Hg2Pb3Te6Zn (P3m1) / PET-MAD-S 1.6 (machine-learned potential) / average volume per atom 39.6 Å³/atom
Ba2RuTaO6 (Fm-3m) / vdW-DF-C09 / average volume per atom 13.1 Å³/atom
BiO3Sc (Pmm2) / PBE+D3(BJ) / average volume per atom 14.8 Å³/atom; vs expt.: BiO3Sc (C2): volume 13.73 Å³/atom (diffraction)
IInPSc (P4mm) / DFT (LDA) (remark: doubtful) / average DOS within approximately ±0.2 eV of the Fermi level 0.116 states/eV per atom
As5Bi3 (R3m), pressurized to 1 GPa / DFT-PBEsol / lattice parameter a 8.190 Å / c 10.59 Å / ρ 8.114 g/cc / mean nearest-neighbour (NN) spacing 2.663 Å / distance from bismuth to the closest atom in its first coordination shell 2.797 Å / longest Bi bond length in the first coordination shell 3.118 Å
AgCu3Ni2Sn2 (Pmm2) / PET-OMat-S (machine-learned potential) / average volume per atom 14.7 Å³/atom
CaF10Mn2 (C2) / PBE+U / magnetic moment 0.46 μ_B/atom
CaFe10Si2 (P4/nmm) / DFT-PBE / enthalpy of formation -0.15 eV per atom
rocksalt OZn, strained +1.5% in shear between [110] and [001] / DFT-PBE / static k value 30.5; vs expt.: unstrained OZn (wurtzite, P63mc): static permittivity 9
MoO12Re3 (Im-3m) / PET-OMAD-S (machine-learned potential) / bulk modulus B0 240 GPa
Ni6SbTe2 (I4mm), biaxial ε∥ = +1%, (110) plane / PET-MAD-S 1.6 (machine-learned potential) / average volume per atom 15.3 Å³/atom
ScNbN2O (Cmmm) / DFT-PBE / static k value 34.2
Ta2Al3C4 (P63/mmc), +1% biaxial strain in the (11-20) plane / DFT-r2SCAN / lattice parameter a 3.302 Å / c 21.71 Å / ρ 8.018 g/cc / mean nearest-neighbour (NN) spacing 2.055 Å / distance from tantalum to the closest atom in its first coordination shell 2.209 Å / longest Ta bond length in the first coordination shell 2.479 Å
TaW3S8 (Pmm2), -1% biaxial strain in the (010) plane / r2SCAN+D3(BJ) / longest S bond length in the first coordination shell 2.441 Å / ε⊥ (normal to the (010) plane) 0.306 %
AsGa2P (F-43m) / PET-OMat-S (machine-learned potential) / enthalpy of formation -0.37 eV per atom
Fe5Ni4Pt3 (Pm), biaxial ε∥ = +1.2%, (001) plane / MACE-MPA-0 (machine-learned potential) / elastic strain energy 3.833 meV per atom / direction-averaged in-plane stress σip (positive for tension) 3.955 GPa
MoS8W3 (P-6m2), pressurized to 6 GPa / PBE+D3(BJ) / average electron effective mass 0.46 m₀
GaIn3N4 (P63mc), biaxial ε∥ = -1%, (10-10) plane / DFT (LDA) / elastic strain energy 2.491 meV per atom / direction-averaged in-plane stress σip (positive for tension) -2.711 GPa
Co6TaTi (P4/mmm) / DFT-PBEsol / average DOS within approximately ±0.2 eV of the Fermi level 1.130 states/eV per atom
rhombohedral BiFeO3 (R3c), biaxial ε∥ = +3.6%, (0001) plane / DFT-PBEsol / theoretical bandgap energy 0.86 eV
MoPt2 (Immm), biaxial ε∥ = -1.2%, (001) plane / DFT-PBE / average volume per atom 15.1 Å³/atom; vs expt.: unstrained MoPt2 (Immm): volume 15.06 Å³/atom (diffraction)
TaNbCN (R3m) / DFT-PBE / enthalpy of formation -0.84 eV per atom
CdO3PbZn (P4mm), pressurized to 1.5 GPa / DFT (LDA) / average DOS within approximately ±0.4 eV of the Fermi level 0.067 states/eV per atom
CHf4N3 (R-3m) / DFT-PBEsol / average volume per atom 11.6 Å³/atom